Crystal & Space group & System & Theory & Remark & Result & experimental value \\
\hline
PbCsCl$_2$Br & P4/mmm, tetragonal & +2.4% (100) biaxial strain & PBEsol+D3(BJ) & - & volume 37.5 Å³ per atom & - \\
AgCr$_4$NaO$_8$ & Pmmn, orthorhombic & - & PBE+U & - & lattice parameter a 5.979 Å; b-axis lattice constant 11.53 Å; unit cell dimension c 5.106 Å & - \\
wurtzite AlN & - & - & GGA-PBE & - & volume 10.7 Å³ per atom & volume = 10.43 Å³/atom (diffraction) \\
W3MoO8 & P-6m2 & - & HSE & - & calculated bandgap 0.79 eV & - \\
Pb$_4$AgSe$_4$S$_4$ & R3m, rhombohedral & - & PET-OMAD-S (machine-learned potential) & - & lowest optical-branch frequency at the BZ center (negative for an imaginary mode) 22.68 cm-1 & - \\
beta-MoGe$_2$ & I4/mmm, tetragonal & -1% (001) biaxial strain & GGA-PBE & - & average DOS within approximately ±0.2 eV of the Fermi level 0.282 states/eV per atom; average band velocity magnitude at E$_F$ 4.089 10⁵ m/s; strain energy 3.644 meV per atom; mean in-plane stress (negative in compression) -3.720 GPa & - \\
Al$_2$CuCo & P4/mmm, tetragonal & [100] axis strained uniaxially by +1.5% & AM05 & - & average DOS within approximately ±0.2 eV of the Fermi level 0.486 states/eV per atom; average band velocity magnitude at E$_F$ 4.708 10⁵ m/s; spin polarization near the Fermi level -0.49 %; maximum atom-resolved spin moment 0.305 μ_B & - \\
B$_5$P$_3$As$_2$ & R3m, rhombohedral & [0001] axis strained uniaxially by +3% & GGA-PBEsol & without LO-TO splitting & highest Γ-point phonon frequency 755 cm-1 & - \\
Sr2RuSnO6 & I4/m & +0.8% uniaxial strain along [001] & GGA-PBE & - & volume 13.2 Å³ per atom & - \\
IrNi3Si4 & Pm & -0.75% biaxial strain in the (010) plane & rSCAN & - & average DOS within approximately ±0.2 eV of the Fermi level 0.256 states/eV per atom & - \\
Ga3Al3NAs5 & Pm & +2.4% uniaxial strain along [001] & PET-MAD-S 1.6 (machine-learned potential) & - & strain energy 4.362 meV per atom; uniaxial stress (+ tensile, − compressive) 2.878 GPa & - \\
ZnGeN2 & P-6m2 & at 1.5 GPa & vdW-DF-cx & - & calculated bandgap 0.00 eV & ZnGeN2 (Pna21) at ambient pressure: band gap = 3.2 eV \\